First-principles data

With DFT-PBEsol, we obtain for defect chalcopyrite In2ZnSe4 (biaxially strained by +2.25% in the (001) plane, cell otherwise fixed) an energy relative to the unstrained cell of 5.981 meV/atom and a mean in-plane stress, positive in tension of 1.520 GPa.
With DFT-PBEsol, we obtain for Ni3Pt3Fe2 (Pmm2, #25) (+1.6% isotropic strain within the (001) plane) a lattice constant a of 3.699 Å, a lattice constant b of 5.373 Å, a lattice constant c of 5.171 Å, a density of 14.10 g/cm³, a mean distance to the nearest neighbour of 2.490 Å and a shortest distance from Pt to its first shell of neighbours of 2.452 Å.
Calculations on a sheet of Bi2In2Se3TeS2 with DFT-PBE (remark: doubtful) yield an electron affinity of 4.71 eV.
Calculations on CrMoW2N4 (P-3m1, #164) with vdW-DF-cx (remark: doubtful: the average over energy may be far from the value at the Fermi level itself, and can even change the other way) yield a density of states within about 0.2 eV of the Fermi level of 0.467 states/eV per atom.
Calculations on Zn3CdSe2Te2 (Pm, #6) (+2.4% isotropic strain within the (001) plane) with DFT-r2SCAN yield a longest distance from Te to its first shell of neighbours of 2.813 Å and a strain normal to the (001) plane of -1.624 %.
Calculations on SnCdSb2 (I-42d, #122) (-0.75% isotropic strain within the (001) plane) with DFT-r2SCAN yield a strain normal to the (001) plane of 0.906 %.
Calculations on α-Sr3P2O8 (R-3m) (+0.8% biaxial strain in the (0001) plane) with DFT (LDA) yield a strain normal to the (0001) plane of -0.449 %.
Calculations on MoSSe (P-6m2, #187) (-2% isotropic strain within the (0001) plane) with GFN1-xTB (tight binding) (remark: doubtful: it relaxed to a cell whose proportions differ from the given one's by over 8%) yield a calculated smallest direct gap of 0.777 eV.
With PBE+D3(BJ), we obtain for ScSbSeTe2 (P21/m, #11) an electron effective mass of 0.74 m_e.
Calculations on Cr2Rh3NaO8 (R3m, #160) with DFT-r2SCAN yield a largest spin moment on one atom of 3.400 μB.
With DFT-PBEsol, we obtain for WTiO5 (Amm2, #38) (-2.4% isotropic strain within the (001) plane) a longest distance from O to its first shell of neighbours of 2.064 Å and a strain normal to the (001) plane of 2.085 %.
Calculations on B20 MnGe (-1.5% isotropic strain within the (001) plane) with MACE-MPA-0 (machine-learned potential) yield an energy relative to the unstrained cell of 4.987 meV/atom and a mean in-plane stress, positive in tension of -4.056 GPa.
Calculations on ordered Ge0.5Si0.5O2 (Cmmm, #65) (uniaxial strain ∥ [100]: +0.75%) with rigid-ion Morse (force field) yield an energy relative to the unstrained cell of 0.524 meV/atom and a uniaxial stress, positive in tension of 2.485 GPa.
With DFT-r2SCAN, we obtain for NaS (Pm-3m, #221) (pressurized to 6 GPa) a density of states within about 0.2 eV of the Fermi level of 0.742 states/eV per atom, a mean Fermi velocity of 5.943 10⁵ m/s and an enthalpy relative to the P63/mmc structure of 345.5 meV/atom.
Calculations on double perovskite BiInCs2Br6 (Fm-3m, #225) with DFT-r2SCAN yield a shear modulus (Hill average) of 7.13 GPa, a Young's modulus (Hill average) of 18.66 GPa, an elastic constant C11 of 40.10 GPa, an elastic constant C12 of 4.34 GPa and an elastic constant C44 of 3.42 GPa.
With DFT-PBEsol, we obtain for SnHgSeTe (Pmm2) (+3% uniaxial strain along [010]) a volume of 27.5 Å³/atom.
Calculations on ordered Hf0.4Zr0.6O2 (I4/mmm, #139) with DFT-PBEsol (remark: doubtful) yield a hole mass (harmonic mean over directions) of 0.718 m_e.
With DFT-PBEsol, we obtain for CaCu5 (P6/mmm) (+1.5% biaxial strain in the (0001) plane) a volume of 14.8 Å³/atom.
With DFT-PBEsol, we obtain for Ni2Pd2SiGe3 (Pm, #6) (+3% isotropic strain within the (001) plane) a volume of 14.6 Å³/atom.
With DFT (LDA), we obtain for a sheet of GeBiSbS4 (remark: doubtful) an electron affinity of 5.89 eV.
With PET-OMAD-S (machine-learned potential), we obtain for GaScY6N8 (P2/m, #10) a lowest optical phonon at the zone centre (negative if imaginary) of -61.40 cm⁻¹.
Calculations on In2Ti4CO (P-3m1, #164) (-1.5% isotropic strain within the (0001) plane) with MACE-MPA-0 (machine-learned potential) yield a volume of 14.6 Å³/atom.
Calculations on NiAs-type PtSb (P63/mmc) with DFT-PBEsol yield a volume of 20.6 Å³/atom. Experimentally, PtSb (P63/mmc) has a volume of 20.20 Å³/atom (diffraction).
With PW91, we obtain for ZrHf3Si4 (Pmm2) a density of states within about 0.2 eV of the Fermi level of 0.445 states/eV per atom.